compound  symmetry  system  method  atomic volume [Å³ per atom]  expt.
Mg2CaHgTe4  R3m, rhombohedral  -  SevenNet-l3i5 (machine-learned potential)  29.2  -
CoNi2GeSi2  Pm, monoclinic  -  vdW-DF-cx  11.9  -
KLaTi2O6  P4/mmm  P4/mmm order with 67% unlike pairs  BLYP  12.6  -
Pb2SnS2Se  Imm2, orthorhombic  (001) in-plane biaxial strain of +1.5%  MACE-MPA-0 (machine-learned potential)  28.1  -
Pb2TiSnO6  Pmm2, orthorhombic  (001) in-plane biaxial strain of -0.5%  SevenNet-0 (machine-learned potential)  13.8  -
Li4YNbO6  C2  -  DFT (PBEsol)  10.1  -
Hg2PCl  R3m, rhombohedral  -  PBE+D3(BJ)  28.5  -
columbium carbide  P6_3mc, hexagonal  -  PET-MAD-S 1.6 (machine-learned potential)  14.1  NbC (Fm-3m): volume 11.16 Å³/atom (diffraction)
yttrium orthoniobate  P-4m2, tetragonal  at a pressure of 6 GPa  SevenNet-l3i5 (machine-learned potential)  11.3  YNbO4 (C2/c) at ambient pressure: volume 12.36 Å³/atom (diffraction)
WGeSi  Cmcm, orthorhombic  (010) in-plane biaxial strain of -1%  PET-OMAD-S (machine-learned potential)  13.9  -
AlB3N4  P-6m2, hexagonal  at a pressure of 4 GPa  MACE-MPA-0+D3(BJ) (machine-learned potential)  9.6  -
Nb3AlC2  P63/mmc  -  DFT (PBE)  13.6  -
Mn2IrPd  C2/m  +2% biaxial strain in the (001) plane  DFT (PBEsol)  13.7  -
D03 Fe3Ga  Fm-3m  -  DFT (PBEsol)  11.4  Fe3Ga (Pm-3m): volume 12.45 Å³/atom (diffraction)
yttrium orthotantalate  P-4m2, tetragonal  at a pressure of 3 GPa  MACE-MPA-0 (machine-learned potential)  11.5  YTaO4 (P2/c) at ambient pressure: volume 12.21 Å³/atom (diffraction)
NbHfGa6  C2/m  -  PET-MAD-S 1.6 (machine-learned potential)  16.2  -